Tl3VSe3S in R3m, #160 by r²SCAN -> ρ_calc 6.606 g/cc, ⟨d_NN⟩ 2.544 angstrom, a-axis length 11.09 angstrom, lattice constant c 6.602 angstrom, mean S NN distance 2.138 angstrom, mean Se NN distance 2.288 angstrom
CoMg in Pm-3m, #221 by GGA-PBEsol -> density of electronic states g(E) within roughly 0.2 eV on either side of the Fermi level 1.555 states/eV per atom, ⟨v_F⟩ 2.429 10⁵ m/s, spin polarization ratio near the Fermi energy -83.61 %, maximum atom-resolved spin moment 0.774 Bohr magnetons
Al3InPAs3 in Cm, #8 by AM05 -> density of electronic states g(E) within roughly 0.4 eV on either side of the Fermi level 0.400 states/eV per atom
Ca2ZnO2ClBr in I4mm, #107 by GGA-PBEsol (remark: doubtful) -> effective mass of electrons 0.35 m_0
AlAgCu2 in P4mm, #99 by MACE-MPA-0 (machine-learned potential) -> K_0 108 GPa
IrCu3 in Pmmm, #47 by PET-OMAD-S (machine-learned potential) -> K_0 192 GPa
CdHgZn4Se6 in P3m1, #156 by DFT-LDA (remark: doubtful: the gap is so narrow that the bands may be inverted) -> effective mass of electrons 0.04 m_0
fluorite CdF2 in Fm-3m by rev-vdW-DF2 -> ΔE_f -2.27 eV/atom [measured: formation enthalpy -700 kJ/mol (298 K, thermochemical tables)]
In2GaAlSe4 in C2, +4.5% biaxial strain in the (001) plane by r²SCAN -> ε_∞ (isotropic average) 8.373, orientationally averaged refractive index in the long-wavelength limit 2.894
V2Ni in Fmmm, #69, -1% equibiaxial strain in (010) by DFT-LDA -> atomic volume 11.4 Å3/atom
PbSiTe3 in P-31m by HSEsol -> calculated band gap 0.00 eV
Ti2TaAl in Fm-3m, #225 by HSE12 -> density of electronic states g(E) within roughly 0.2 eV on either side of the Fermi level 0.738 states/eV per atom, ⟨v_F⟩ 4.509 10⁵ m/s
Hg4STe3 in Pmm2, #25 by Stillinger-Weber (force field) -> lowest q = 0 optical phonon frequency ν_opt (minus sign if imaginary) 40.18 cm^-1
CuAgZn2 in Fm-3m, #225 by GGA-PBEsol -> calculated band gap 0.00 eV
Al5PAs3Sb in Imm2, #44 by HSE -> calculated smallest valence-to-conduction band gap at the same k-point 1.827 eV
SrGaP in P4/nmm, #129 by SevenNet-l3i5 (machine-learned potential) -> atomic volume 27.0 Å3/atom